Simulation summary

rev-vdW-DF2 run on orthorhombic Al3B3N5P (#38) finished: volume per atom = 12.4 Å³/atom
rev-vdW-DF2 run on SnCdSTe (Pmn21) finished: volume per atom = 30.7 Å³/atom
DFT-PBE run on orthorhombic MnMgF4 (#65) finished: volume per atom = 12.4 Å³/atom
PBE+D3(BJ) run on BiSb5Te9 (Cm), -2.4% biaxial strain in the (001) plane finished: volume per atom = 31.1 Å³/atom
DFT (r2SCAN) run on Sn2PbSi (R3m), -2% uniaxial strain along [0001] finished: volume per atom = 32.3 Å³/atom
DFT-PBE run on eta-Sn4Au (#68) finished: volume per atom = 26.4 Å³/atom; vs experiment: Sn4Au (Aea2): volume = 24.84 Å³/atom (diffraction)
DFT-PBEsol run on B2 HfRu finished: volume per atom = 16.4 Å³/atom; vs experiment: volume = 16.77 Å³/atom (diffraction)
DFT-PBE run on rhombohedral NbSc2SrO6 (#155) finished: volume per atom = 13.1 Å³/atom